- Sc11Ti2Cu13O26 in P-1, #2, close pair: hybrid DFT (HSE06) (remark: doubtful) theoretical widest band gap in the vicinity of the Fermi level 2.307 eV
- In3GaP4 in R3m, #160, substitutional silicon impurity at the phosphorus site (site 4 of 8), 1 in 24: hybrid DFT (HSE06) theoretical widest band gap in the vicinity of the Fermi level 0.839 eV, theoretical E_gap (HOMO-LUMO) 0.000 eV [experiment: In0.75Ga0.25P (P63mc): band gap = 1.6 eV (nanostructure, 10 K, photoluminescence assigned to band-to-band emission)]
- RuSi4P4 in P1, #1, substitutional tin impurity at the silicon site (site 2 of 4), 1 in 16: hybrid DFT (HSE06) theoretical widest band gap in the vicinity of the Fermi level 2.190 eV, theoretical E_gap (HOMO-LUMO) 2.190 eV [experiment: undoped RuSi4P4 (P1): band gap = 1.9 eV (powder, diffuse reflectance)]
- La2Zr2O7 in Fd-3m, #227, substitutional rhodium impurity at the zirconium site, 1 in 8: hybrid DFT (HSE06) (remark: doubtful) theoretical widest band gap in the vicinity of the Fermi level 1.904 eV
- WAlO4 in C2/m, Mo substituting for Al, 1 in 8: hybrid DFT (HSE06) (remark: doubtful: the cells may differ in a second way, such as a distortion that only some of them made, so their differences needn't come from the stated change) theoretical widest band gap in the vicinity of the Fermi level 1.167 eV, theoretical E_gap (HOMO-LUMO) 1.167 eV
- Ga3Al2N4P in Cm, #8, neutral phosphorus-on-gallium antisite (site 3 of 3), 30-atom cell: r2SCAN+D4 theoretical widest band gap in the vicinity of the Fermi level 1.020 eV, theoretical E_gap (HOMO-LUMO) 1.020 eV
- InGaSSe in P2/m, #10, substitutional magnesium impurity at the indium site, 1 in 8: hybrid DFT (HSE06) theoretical widest band gap in the vicinity of the Fermi level 1.285 eV, theoretical E_gap (HOMO-LUMO) 0.000 eV
- Mg3BN3 in P6_3/m, #176: hybrid DFT (HSE06) theoretical widest band gap in the vicinity of the Fermi level 3.242 eV, theoretical E_gap (HOMO-LUMO) 3.242 eV
- beta-GaS in P6_3/mmc, #194: RS-DDH theoretical widest band gap in the vicinity of the Fermi level 2.535 eV, theoretical E_gap (HOMO-LUMO) 2.535 eV [experiment: band gap = 2.5 eV]
- Cd3ZnS2Se2 in Cmm2, #35: hybrid DFT (HSE06) theoretical widest band gap in the vicinity of the Fermi level 1.865 eV, theoretical E_gap (HOMO-LUMO) 1.865 eV
- Pb4S3Se in Fmm2, #42, neutral sulfur-on-selenium antisite, 32-atom cell: DFT (r2SCAN) theoretical widest band gap in the vicinity of the Fermi level 0.538 eV, theoretical E_gap (HOMO-LUMO) 0.538 eV
- B2PSb in R3m, #160: hybrid DFT (HSE06) theoretical widest band gap in the vicinity of the Fermi level 0.944 eV, theoretical E_gap (HOMO-LUMO) 0.944 eV
- RbLiZnO2 in C2/m, #12, substitutional magnesium impurity at the zinc site, 1 in 6: N12-SX theoretical widest band gap in the vicinity of the Fermi level 4.103 eV, theoretical E_gap (HOMO-LUMO) 4.103 eV
- RbSbS2 in P-1, #2, substitutional selenium impurity at the sulfur site (site 3 of 4), 1 in 16: DD-RSH-CAM theoretical widest band gap in the vicinity of the Fermi level 3.238 eV, theoretical E_gap (HOMO-LUMO) 3.238 eV
- GeSi2 in I4_1/amd, #141: DFT (r2SCAN) theoretical widest band gap in the vicinity of the Fermi level 0.654 eV, theoretical E_gap (HOMO-LUMO) 0.654 eV
- Ba5Hf4S13 in I4/mmm, Ca substituting for Ba (site 2 of 3), 1 in 10: HISS theoretical widest band gap in the vicinity of the Fermi level 1.768 eV, theoretical E_gap (HOMO-LUMO) 1.768 eV
- BeHg6Te7 in R3, #146, substitutional zinc impurity at the mercury site (site 1 of 2), 1 in 12: GW (G₀W₀@HSE06) theoretical widest band gap in the vicinity of the Fermi level 0.553 eV, theoretical E_gap (HOMO-LUMO) 0.553 eV
- NiSe2O5 in C2/c, Ga substituting for Ni, 1 in 4: optB88-vdW (remark: doubtful: the moment doesn't fit the electron count, so bands are partly filled on this k-mesh) theoretical widest band gap in the vicinity of the Fermi level 1.043 eV, theoretical E_gap (HOMO-LUMO) 0.000 eV
- HfSiC2 in Pmc2_1, #26: hybrid DFT (HSE06) theoretical widest band gap in the vicinity of the Fermi level 1.023 eV, theoretical E_gap (HOMO-LUMO) 1.023 eV
- Hf3N2O3 in Cm, #8, substitutional phosphorus impurity at the nitrogen site (site 1 of 4), 1 in 8: GW (G₀W₀@r2SCAN) theoretical widest band gap in the vicinity of the Fermi level 3.747 eV, theoretical E_gap (HOMO-LUMO) 3.747 eV
- RbCu2I3 in Pnma, #62, substitutional thallium impurity at the rubidium site, 1 in 8: r2SCAN+rVV10 theoretical widest band gap in the vicinity of the Fermi level 2.614 eV, theoretical E_gap (HOMO-LUMO) 2.614 eV
- GaAl3P2As2 in Amm2, #38, substitutional antimony impurity at the arsenic site, 1 in 8: DFT (r2SCAN) theoretical widest band gap in the vicinity of the Fermi level 1.375 eV, theoretical E_gap (HOMO-LUMO) 1.375 eV
- SnGeSiO6 in P312: TASK theoretical widest band gap in the vicinity of the Fermi level 3.906 eV, theoretical E_gap (HOMO-LUMO) 3.906 eV
- YZnAsO in R-3m, #166: DD-RSH-CAM theoretical widest band gap in the vicinity of the Fermi level 1.675 eV, theoretical E_gap (HOMO-LUMO) 1.675 eV [experiment: YZnAsO (P4/nmm): band gap = 1.9 eV (optical)]
- MgHgSe2 in Pmn2_1, #31, substitutional chlorine impurity at the selenium site (next to 1 Hg and 3 Mg), 1 in 16: hybrid DFT (HSE06) theoretical widest band gap in the vicinity of the Fermi level 1.099 eV, theoretical E_gap (HOMO-LUMO) 0.000 eV
- Cd7HgSe7Te in P3m1, #156, neutral hydrogen in an interstitial position, 48-atom cell: hybrid DFT (HSE06) theoretical widest band gap in the vicinity of the Fermi level 0.890 eV, theoretical E_gap (HOMO-LUMO) 0.000 eV
- WMoSeTe3 in Pmm2, #25: DD-RSH-CAM theoretical widest band gap in the vicinity of the Fermi level 1.098 eV, theoretical E_gap (HOMO-LUMO) 1.098 eV
- Li3VOF5 in P1, #1, substitutional iron impurity at the vanadium site, 1 in 4: LDA+U theoretical widest band gap in the vicinity of the Fermi level 1.339 eV, theoretical E_gap (HOMO-LUMO) 0.328 eV
- Bi2SiO5 in Cmc21: evGW0@r2SCAN theoretical widest band gap in the vicinity of the Fermi level 4.185 eV, theoretical E_gap (HOMO-LUMO) 4.185 eV
- Cd4GeSe6 in Cc, Te substituting for Se (site 1 of 6), 1 in 24: hybrid DFT (HSE06) theoretical widest band gap in the vicinity of the Fermi level 1.601 eV, theoretical E_gap (HOMO-LUMO) 1.601 eV [experiment: undoped Cd4GeSe6 (Cc): band gap = 1.77 eV (single crystal, direct, photocurrent quantum yield spectra)]
- Be2Zn4SeTe5 in Cm, neutral Se-on-Te antisite (site 2 of 5), 36-atom cell: DD-RSH-CAM theoretical widest band gap in the vicinity of the Fermi level 2.664 eV, theoretical E_gap (HOMO-LUMO) 2.664 eV
- BiTaO4 in P-1, #2, substitutional selenium impurity at the oxygen site (site 3 of 8), 1 in 16: hybrid DFT (HSE06) theoretical widest band gap in the vicinity of the Fermi level 3.124 eV, theoretical E_gap (HOMO-LUMO) 3.124 eV [experiment: undoped BiTaO4 (P-1): band gap = 2.77 eV (powder, UV-visible diffuse reflectance)]